DFT results

When rhombohedral Ca1 Se2 Y1 (R3̄m) is calculated with r²SCAN, the density of states within about 0.2 eV of the Fermi energy is 0.367 states/eV per atom and the average vF is 6.367 10⁵ m/s.

When tetragonal Ag1 Cd1 Cu1 S4 Si1 (I4̄) is calculated with MACE-MPA-0 (machine-learned potential), the elastic stiffness coefficient c44 is 25.33 GPa, the isotropic Poisson ratio (VRH) is 0.353, the polycrystalline P-wave velocity is 4.489 km s⁻¹, the transverse acoustic velocity vT in polycrystalline form is 2.141 km s⁻¹ and the Debye characteristic temperature from elastic data is 259.1 K.

When C26H8Br2F14N2O4 (P-1) (at 1 GPa) is calculated with rVV10, the volume per atom is 11 Å³ per atom. Measurements on C26H8Br2F14N2O4 (P-1) at ambient pressure find a volume of 11.57 Å³/atom (100 K, diffraction).

We ran r²SCAN on ST12 Ge (-1.5% (100) biaxial strain) and found that its median optical transition energy is 2.613 eV, its ΔE vs. the undeformed cell is 5.236 meV per atom and its ⟨σ∥⟩ (tension positive) is -2.447 GPa.

We ran PBEsol on monoclinic Mn2 S2 Se1 Sn1 (C2/m) (remark: not the ground state) and found that its lowest q = 0 optical phonon frequency ν_opt (minus sign if imaginary) is 75.45 cm⁻¹.

We ran PBEsol on trigonal Al6 Cu3 Ru1 (P3m1) (remark: without LO-TO splitting) and found that its highest phonon wavenumber at q = 0 (without LO–TO splitting) is 392 cm⁻¹.

When Hf2MoPt (P4/mmm) is calculated with PBEsol, the volume per atom is 18 Å³ per atom.

When monoclinic C₁₄H₈S₂ (P2₁/c) is calculated with DD-RSH-CAM, the theoretical VBM–CBM gap is 4.6 eV.

When Pt5Ga3 (Pbam) is calculated with rVV10, the density of states within about 0.4 eV of the Fermi energy is 0.302 states/eV per atom.

We ran EAM (force field) on orthorhombic Co1 Ni3 Pt3 (Imm2) and found that its volume per atom is 12 Å³ per atom.

We ran r²SCAN on tetragonal Fe6 In1 Sb1 (P4/mmm) and found that its density is 8.450 g/cm3, its average nearest-neighbor distance is 2.708 angstrom, its a-axis lattice constant is 3.830 angstrom, its unit-cell parameter c is 7.658 angstrom and its average nearest-neighbor distance at the 12-coordinate Fe site is 2.708 angstrom.

We ran SevenNet-l3i5 (machine-learned potential) on tetragonal Mg1 Sc2 Zr1 (P4/mmm) (remark: doubtful: it relaxed to a cell whose proportions differ from the given one's by over 8%) and found that its arithmetic mean of the Voigt and Reuss shear moduli is 16.60 GPa, its Hill-averaged Young's modulus is 44.24 GPa, its elastic stiffness coefficient c11 is 71.00 GPa, its elastic stiffness coefficient c12 is 27.33 GPa, its elastic stiffness coefficient c13 is 32.35 GPa and its elastic stiffness coefficient c33 is 70.99 GPa.

When rhombohedral Mg5 S1 Se1 Te3 (R3m) is calculated with MACE-MPA-0 (machine-learned potential) (remark: without LO-TO splitting), the highest phonon wavenumber at q = 0 (without LO–TO splitting) is 339 cm⁻¹.

When orthorhombic Br1 Cl1 F1 H3 Pb1 (Pnma) (at 2 GPa) is calculated with r2SCAN+D3(BJ), the density is 4.739 g/cm3, the average nearest-neighbor distance is 1.919 angstrom, the d_min(H–first shell) is 1.730 angstrom, the longest H bond length in the first coordination shell is 1.735 angstrom and the relative volume change is -17.91 %.

We ran r2SCAN+D3(BJ)+SOC on tetragonal O (P4₂/mnm) (at 4 GPa) and found that its net magnetization is 1.0 μB/atom.

We ran PET-OMat-S+D3(BJ) (machine-learned potential) on Ba6SSe3Te2 (C2/m) (-2.4% biaxial strain in the (100) plane) and found that its volume per atom is 36 Å³ per atom.